First-principles data

- Sc3TiPd4 [#139]: PET-MAD-S 1.6 (machine-learned potential) mean atomic volume 17.3 A^3/atom
- BaHfAs2O8 [#164], keeping the BaHfP2O8 lattice: DFT (r2SCAN) optical transition energy (median) 10.76 eV
- Ba3Ta2CrO9 [#164]: DFT-PBEsol bulk modulus B0 177 GPa
- Y8Ni [P-62m]: SevenNet-l3i5 (machine-learned potential) formation energy -0.06 eV/atom
- Y3Ru2In [P4/mmm], +1% uniaxial strain along [100]: DFT (r2SCAN) mean atomic volume 22.0 A^3/atom
- PbRuO3 [#194]: DFT (r2SCAN) density ρ 9.388 g cm⁻³, average distance from each atom to its closest neighbor 2.115 Å, lattice parameter along the a axis 5.643 Å, lattice parameter c 13.71 Å, average nearest-neighbor distance at the 12-coordinate Pb site 2.823 Å
- ScIr2Hf [Fm-3m]: optB88-vdW mean atomic volume 17.2 A^3/atom
- CrInTe4 [#10], -4.5% strain along [010], no Poisson relaxation: DFT-PBEsol magnetization M 0.00 Bohr magnetons per atom
- Ti3Cu [#221]: DFT (r2SCAN) mean atomic volume 15.6 A^3/atom; vs lab value: Ti3Cu (P4/mmm): volume 15.53 Å³/atom (diffraction)
- Hg4ZnSe4Te [#44]: Stillinger-Weber (force field) G_Hill 19.43 GPa, Hill-averaged Young's modulus 51.89 GPa, Poisson's ratio (Voigt–Reuss–Hill average) 0.336, longitudinal acoustic velocity (polycrystalline average) 3.184 km s⁻¹, polycrystalline transverse sound velocity 1.583 km s⁻¹, θD^el 174.0 K
- Na2PbBr4 [#12]: rev-vdW-DF2 calculated minimum direct band gap 2.866 eV
- Ba3Ge4 [Immm]: DFT-PBEsol mean atomic volume 29.4 A^3/atom; vs lab value: Ba3Ge4 (Cmmm): volume 31.12 Å³/atom (diffraction)